[r2SCAN+rVV10] In2Pt3 (P6_3/mmc, #194), Fe substitutional on In (site 3 of 3), sublattice concentration 1/16: density of states within about 0.4 eV of the Fermi level = 0.250 states/eV per atom, spin polarisation near the Fermi level = -10.41 %, net spin moment of the cell = 4.353 μB, largest spin moment on one atom = 3.678 μB
[HSE] ScGeSe (P4/nmm, #129): density of states within about 0.4 eV of the Fermi level = 0.265 states/eV per atom
[GGA-PBEsol] AgYCa2 (P4mm, #99): density of states within about 0.4 eV of the Fermi level = 1.137 states/eV per atom
[r2SCAN+rVV10] Pd4La3 (P2_1/m, #11), neutral Pd vacancy (next to 6 La and 3 Pd), supercell of 28 atoms: density of states within about 0.4 eV of the Fermi level = 0.605 states/eV per atom
[LDA] Ta2TiHfSe8 (P-1, #2): density of states within about 0.4 eV of the Fermi level = 0.468 states/eV per atom
[r²SCAN] Ti2Si (P-62m, #189): density of states within about 0.4 eV of the Fermi level = 0.626 states/eV per atom
[LDA] Al2CoRh (Fm-3m, #225): density of states within about 0.4 eV of the Fermi level = 0.419 states/eV per atom
[GGA-PBEsol] AuCaBa2 (R3m, #160): density of states within about 0.4 eV of the Fermi level = 1.085 states/eV per atom
[GGA-PBEsol] CuCsF3 (I4/mcm, #140), neutral H interstitial, supercell of 30 atoms: density of states within about 0.4 eV of the Fermi level = 0.270 states/eV per atom
[HSEsol] InAu2Sr (R-3m, #166): density of states within about 0.4 eV of the Fermi level = 0.383 states/eV per atom
[OFR2] TlHf2C (P6_3/mmc, #194): density of states within about 0.4 eV of the Fermi level = 0.275 states/eV per atom
[HISS] CuPt7 (Fm-3m, #225), Sn substitutional on Cu, with 25% tin (remark: doubtful): density of states within about 0.4 eV of the Fermi level = 0.750 states/eV per atom
[HSE] Sr2Cu4GeP3 (P-4m2), neutral Sr vacancy, 40-atom cell: density of states within about 0.4 eV of the Fermi level = 0.277 states/eV per atom
[r²SCAN] Tl2CoGeO6 (R3, #146), In substitutional on Ge, sublattice concentration 1/4: density of states within about 0.4 eV of the Fermi level = 0.178 states/eV per atom, spin polarisation near the Fermi level = -86.64 %, net spin moment of the cell = 13.08 μB, largest spin moment on one atom = 2.755 μB
[HSE] cubic palladium diselenide, Ga substitutional on Pd, sublattice concentration 1/8: density of states within about 0.4 eV of the Fermi level = 0.445 states/eV per atom
[AM05] Pd2Li (Fd-3m, #227), Au substitutional on Li, sublattice concentration 1/8: density of states within about 0.4 eV of the Fermi level = 0.502 states/eV per atom
[r²SCAN] neptunium diboride (P6/mmm, #191), neutral H interstitial, supercell of 24 atoms (remark: doubtful): density of states within about 0.4 eV of the Fermi level = 0.681 states/eV per atom, spin polarisation near the Fermi level = -0.54 %, net spin moment of the cell = 0.197 μB, largest spin moment on one atom = 3.029 μB
[r²SCAN] nickel germanide (P2_13, #198): density of states within about 0.4 eV of the Fermi level = 0.445 states/eV per atom
[GGA-PBEsol] Sn2AgPdLa (P4/nmm, #129), neutral Sn vacancy (4-fold site), supercell of 30 atoms: density of states within about 0.4 eV of the Fermi level = 0.479 states/eV per atom
[r2SCAN+rVV10] Ga2IrBa (P6_3/mmc, #194), Pb substitutional on Ga, sublattice concentration 1/16: density of states within about 0.4 eV of the Fermi level = 0.604 states/eV per atom
[vdW-DF-cx] IrZrAs (Imm2, #44): density of states within about 0.4 eV of the Fermi level = 0.427 states/eV per atom
[r²SCAN] dicobalt boride (I4/mcm, #140): density of states within about 0.4 eV of the Fermi level = 0.666 states/eV per atom, spin polarisation near the Fermi level = -58.31 %, largest spin moment on one atom = 1.388 μB [experiment: ordered moment 0.764 μB (for Co, saturation magnetization)]
[GGA-PBEsol] Hf2Ge (P-62m, #189), neutral Ge vacancy (site 2 of 2), supercell of 27 atoms: density of states within about 0.4 eV of the Fermi level = 0.642 states/eV per atom
[r²SCAN] Zn3Cu13 (P-6m2, #187): density of states within about 0.4 eV of the Fermi level = 0.272 states/eV per atom
[GGA-PBEsol] HgGeSb2 (I-42d, #122), B substitutional on Ge, with 12.5% boron: density of states within about 0.4 eV of the Fermi level = 0.225 states/eV per atom
[GGA-PBEsol] D022 TaAl3 (I4/mmm), In substituting for Al (site 2 of 2), 1 in 27: density of states within about 0.4 eV of the Fermi level = 0.196 states/eV per atom
[r²SCAN] Y2Pt5Cu5 (Pmmm), neutral Pt vacancy (next to 4 Cu, 5 Pt and 3 Y), 24-atom cell: density of states within about 0.4 eV of the Fermi level = 0.354 states/eV per atom
[BEEF-vdW] Ga2Al2N3P (R3m): density of states within about 0.4 eV of the Fermi level = 0.083 states/eV per atom
[r2SCAN+SOC] AlInBSb3 (Imm2, #44), neutral In vacancy, supercell of 30 atoms: density of states within about 0.4 eV of the Fermi level = 0.185 states/eV per atom
[HSE] Y4AsTe3 (Cmmm, #65), neutral Te vacancy (site 2 of 2), supercell of 32 atoms: density of states within about 0.4 eV of the Fermi level = 0.414 states/eV per atom
[LDA] CuAg2SiS4 (I-4, #82), Co substitutional on Cu, sublattice concentration 1/4: density of states within about 0.4 eV of the Fermi level = 0.495 states/eV per atom, spin polarisation near the Fermi level = 5.77 %, net spin moment of the cell = 2.584 μB, largest spin moment on one atom = 1.832 μB
[MS-B86bl] ZnCuIrY3Mg3 (P3, #143), neutral antisite Ir on the Mg sublattice, supercell of 27 atoms: density of states within about 0.4 eV of the Fermi level = 0.722 states/eV per atom